Ba2AuSb (Fm-3m, cubic), neutral gold-on-antimony antisite, 32-atom cell by r2SCAN+rVV10 (remark: doubtful) → computed largest eigenvalue gap in the neighborhood of the Fermi level 0.391 eV
ZnGeN2 (R3m), neutral Ge vacancy, 28-atom cell by PBE0 (remark: doubtful: the moment doesn't fit the electron count, so bands are partly filled on this k-mesh) → computed largest eigenvalue gap in the neighborhood of the Fermi level 1.372 eV, computed ε(lowest unoccupied) − ε(highest occupied) 0.000 eV, net μ_spin per cell 1.25 μ_B, largest atomic spin magnetic moment 0.975 μ_B; vs lab value: ZnGeN2 (Pna21): band gap 3.4 eV (vapor-liquid-solid grown, photoluminescence)
Ag2GeS3 (Cc, monoclinic), substitutional lead on the silver site (site 1 of 2), 1 in 12 by PBEsol → computed largest eigenvalue gap in the neighborhood of the Fermi level 0.392 eV, computed ε(lowest unoccupied) − ε(highest occupied) 0.000 eV; vs lab value: Ag2GeS3 (Cmc21): optical gap 2.04 eV (extrapolated as for an indirect gap, at an unstated temperature, by diffuse reflectance, on a polycrystalline sample)
cristobalite-type GeO2 (P4_12_12, tetragonal), neutral germanium vacancy, 24-atom cell by PBEsol (remark: doubtful) → computed largest eigenvalue gap in the neighborhood of the Fermi level 1.278 eV; vs lab value: undoped GeO2 (rutile, P42/mnm): band gap 4.68 eV